First-principles data

Task: estimate the LDA result for Li2AuSn (F-43m) (under 16 GPa pressure).
Answer: volume 13.9 Å3/atom
In experiments on Li2AuSn (F-43m) at ambient pressure, the volume is 16.68 Å³/atom (diffraction).

Task: estimate the LDA result for VRuN (P4/nmm).
Answer: volume 10.0 Å3/atom

Q: What does PET-OMat-S (machine-learned potential) give for B4PN3 (P-43m)?
A: The volume is 7.4 Å3/atom.

Task: estimate the r²SCAN result for Rh (Fm-3m) (at 5 GPa).
Answer: volume 13.5 Å3/atom
Experiment gives Rh (Fm-3m) at ambient pressure a volume of 13.75 Å³/atom (diffraction).

Q: What does MACE-MPA-0 (machine-learned potential) give for AlB2N2P (P3m1)?
A: The volume is 9.6 Å3/atom.

Q: What does PBEsol give for Al3S2 (R32)?
A: The volume is 24.0 Å3/atom.

Task: estimate the PBE+D3(BJ) result for antifluorite K2Te.
Answer: volume 44.0 Å3/atom
Measurements on it find a volume of 45.15 Å³/atom (diffraction).

Q: What does r²SCAN give for Nb6InSn (Pm-3)?
A: The volume is 18.7 Å3/atom.

Task: estimate the PET-OMAD-S+D3(BJ) (machine-learned potential) result for B4 ZnO (under uniaxial strain of +2% in the [0001] direction).
Answer: volume 11.7 Å3/atom
In the lab, unstrained ZnO (P63mc) shows a volume of 11.90 Å³/atom (298 K, diffraction).

Task: estimate the PBE result for NaCl-type ScP (under 8 GPa pressure).
Answer: volume 17.5 Å3/atom
When ScP (Fm-3m) at ambient pressure is measured, the volume is 18.74 Å³/atom (diffraction).

Task: estimate the PBEsol result for α-Sn (Fd-3m) (ε_biax = -1% in the (001) plane).
Answer: volume 34.4 Å3/atom
When unstrained Sn (Fd-3m) is measured, the volume is 34.19 Å³/atom (diffraction).

Q: What does PET-OMat-S (machine-learned potential) give for InGaN2 (R-3m) (ε_biax = -1% in the (0001) plane)?
A: The volume is 11.2 Å3/atom.